{"compound": "LiCr₃O₈", "space_group": "No. 58", "system": "+2% uniaxial strain along [001], other dimensions held", "method": "PBEsol", "remark": "not the ground state", "maximum local spin moment [μ_B]": 2.093, "strain energy [meV/atom]": 2.733, "uniaxial stress (+ tensile, − compressive) [GPa]": 3.817}
{"compound": "CoGe", "space_group": "No. 221", "system": "on the lattice of RuGe", "method": "HSE06", "maximum local spin moment [μ_B]": 1.423}
{"compound": "GdOBr", "space_group": "No. 129", "system": "-1% biaxial strain in the (001) plane", "method": "LDA", "maximum local spin moment [μ_B]": 6.874}
{"compound": "LaCo5", "space_group": "Cccm", "system": "-1.2% uniaxial strain along [010]", "method": "LDA", "maximum local spin moment [μ_B]": 1.223, "strain energy [meV/atom]": 0.554, "uniaxial stress (+ tensile, − compressive) [GPa]": -1.245, "experimental value": "unstrained LaCo5 (P6/mmm): ordered moment = 1.76 μB (for Co, 293 K, time-of-flight neutron powder diffraction)"}
{"compound": "CuAlSn₂O₆", "space_group": "No. 25", "method": "HSE03", "maximum local spin moment [μ_B]": 0.058}
{"compound": "LiMn₄Fe₃O₁₂", "space_group": "No. 204", "method": "r²SCAN", "maximum local spin moment [μ_B]": 4.010}
{"compound": "Lu₃Fe₁₁C₄", "space_group": "No. 191", "method": "PBE", "maximum local spin moment [μ_B]": 2.530}
{"compound": "rutile FeF2", "space_group": "P42/mnm", "system": "on the lattice of MnF2", "method": "PBE", "maximum local spin moment [μ_B]": 3.616, "experimental value": "unstrained FeF2 (P42/mnm): ordered moment = 4 μB (for Fe, 23 K)"}
{"compound": "Ba₂TiVS₆", "space_group": "No. 164", "system": "+2% biaxial strain in the (0001) plane, other dimensions held", "method": "r²SCAN", "maximum local spin moment [μ_B]": 0.575}
{"compound": "Ni₃CdGe₄O₈", "space_group": "No. 6", "method": "HSE06", "remark": "not the ground state", "maximum local spin moment [μ_B]": 1.688}
{"compound": "Li₅FeF₈", "space_group": "No. 65", "method": "PBE+U", "maximum local spin moment [μ_B]": 4.400}
{"compound": "Nb₂Fe₃Ge", "space_group": "No. 194", "method": "PBE", "maximum local spin moment [μ_B]": 1.690}
{"compound": "Co10NiCu", "space_group": "P3m1", "system": "+0.8% biaxial strain in the (0001) plane", "method": "PBE", "maximum local spin moment [μ_B]": 1.773, "direction-averaged in-plane stress σ_ip (positive for tension) [GPa]": 3.350}
{"compound": "Bi₂FeAlO₆", "space_group": "No. 123", "system": "at 6 GPa", "method": "PBEsol", "remark": "doubtful", "maximum local spin moment [μ_B]": 1.820}
{"compound": "corundum V2O3", "space_group": "R-3c", "system": "+1.5% biaxial strain in the (0001) plane", "method": "PBEsol", "maximum local spin moment [μ_B]": 1.026, "strain energy [meV/atom]": 3.961, "direction-averaged in-plane stress σ_ip (positive for tension) [GPa]": 4.634, "experimental value": "unstrained V2O3 (R-3c): ordered moment = 1.2 μB (for V)"}
{"compound": "FePd", "space_group": "No. 221", "method": "PBE", "remark": "not the ground state", "maximum local spin moment [μ_B]": 3.090, "experimental value": "FePd (CuAuI type, P4/mmm): ordered moment = 2.85 μB (for Fe)"}
{"compound": "CrSnO₄", "space_group": "No. 65", "method": "PBEsol", "maximum local spin moment [μ_B]": 2.044}
{"compound": "WTi₃O₈", "space_group": "No. 12", "system": "+2% biaxial strain in the (001) plane", "method": "r²SCAN", "maximum local spin moment [μ_B]": 1.002, "strain energy [meV/atom]": 7.151, "direction-averaged in-plane stress σ_ip (positive for tension) [GPa]": 5.806}
{"compound": "MnS", "space_group": "No. 36", "method": "BLYP+U", "maximum local spin moment [μ_B]": 4.420, "experimental value": "MnS (α, Fm-3m): ordered moment = 5 μB (for Mn, 4.2 K)"}
{"compound": "R-phase BiFeO₃", "system": "at 6 GPa", "method": "r²SCAN", "maximum local spin moment [μ_B]": 3.950, "experimental value": "BiFeO3 (rhombohedrally distorted perovskite, R3c) at ambient pressure: ordered moment = 4.11 μB (single crystal, for Fe)"}
{"compound": "LiCrO₂", "space_group": "No. 12", "method": "PBEsol", "maximum local spin moment [μ_B]": 2.834, "experimental value": "LiCrO2 (R-3m): ordered moment = 2.68 μB (for Cr, give or take 0.13)"}
{"compound": "VMoO₅", "space_group": "No. 85", "system": "+3.6% shear strain between [001] and [110]", "method": "r²SCAN", "maximum local spin moment [μ_B]": 0.967, "strain energy [meV/atom]": 1.544, "shearing stress (τ) [GPa]": 1.056, "experimental value": "unstrained VMoO5 (P4/n): ordered moment = 0.41 μB (for V, 2 K, neutron powder diffraction)"}
{"compound": "Cr3Se4", "space_group": "C2/m", "system": "on the lattice of Cr3Te4", "method": "HSE06", "maximum local spin moment [μ_B]": 3.716}
{"compound": "MnCl₂", "space_group": "No. 12", "system": "-3.6% biaxial strain in the (001) plane, other dimensions held", "method": "LDA", "maximum local spin moment [μ_B]": 4.415}